Computed values

GeO4Si (space group P21/c), (010) surface plane, 6.6 Å slab by r²SCAN → theoretical band gap 3.83 eV
Si (space group Ia-3) by GFN1-xTB (tight binding) → volume 20.2 Å³/atom [expt.: volume 18.26 Å³/atom (diffraction)]
Ga8As7Sb (space group Cm), Zn substituting for Ga (site 4 of 8), 1 in 24 by PBEsol → energy of substitution 0.51 eV
PbSe (space group Cmcm), 2D form, 2 layers thick by optB88-vdW → ionization energy 4.71 eV
Au3Ag3Sn2 (space group Amm2), In substituting for Au (site 2 of 2), 1 in 12 by AM05 (remark: doubtful) → D(E) averaged from about 0.4 eV below to about 0.4 eV above EF 0.327 states/eV per atom
δ′-NTi2, (001) surface plane, 11.0 Å slab by r²SCAN (remark: doubtful: it includes the strain energy of another functional's geometry) → surface energy γ 2.02 J/m²
Al3Hg2InSe8 (space group C2) by PET-OMAD-S (machine-learned potential) → volume 25.9 Å³/atom
α-cristobalite O2Si (space group P41212), (001) surface plane, 8.9 Å slab by TPSS (remark: doubtful: it includes the strain energy of another functional's geometry) → surface energy γ 2.06 J/m² [expt.: O2Si (amorphous): mean surface energy 0.26 J/m² (296 K, total surface energy, anhydrous, heat of solution)]
C40 Si2V (space group P6422), (0001) surface plane, 6.3 Å slab by r²SCAN (remark: doubtful: it includes the strain energy of another functional's geometry) → surface energy γ 2.09 J/m²
Al5N2P3 (space group R3m) by PET-MAD-S 1.6 (machine-learned potential) → ΔHf -0.76 eV per atom
AlB2-type B2Mg by PET-MAD-S 1.6 (machine-learned potential) → volume 9.4 Å³/atom [expt.: volume 9.68 Å³/atom (diffraction)]
CdMnSeTe (space group R3m), (11-20) surface plane, 6.5 Å slab by PBEsol (remark: not the ground state) → average nearest-neighbour interatomic distance 2.556 angstrom, film thickness (nucleus to nucleus) 5.021 angstrom, minimum atomic pair distance r_min 2.454 angstrom
ScGaN2 (space group P3m1), (11-20) surface, 10.1 Å film by PBEsol → ionization energy 4.40 eV
Ga2Ta3 (space group P4/mbm) by WC → D(E) averaged from about 0.2 eV below to about 0.2 eV above EF 0.321 states/eV per atom
Cr6CdGe (space group Pm-3) by PBEsol → unit-cell edge length a 4.631 angstrom
CaP2Zn2 (space group P-3m1), neutral H in an interstitial position (H_{i}), 30-atom supercell, referenced to the pure elements by revPBE+D3 (remark: doubtful: it includes the strain energy of another functional's geometry) → ΔEf 1.68 eV